Calculated properties

CaO2 (space group #139), under an applied pressure of 12 GPa
functional: PBEsol
volume: 10.5 Å³/atom

hexagonal La2O2S (space group #164), (0001) plane strained biaxially by +1.5%
functional: optB86b-vdW
volume: 19.9 Å³/atom
observed: unstrained La2O2S (P-3m1): volume = 19.70 Å³/atom (diffraction)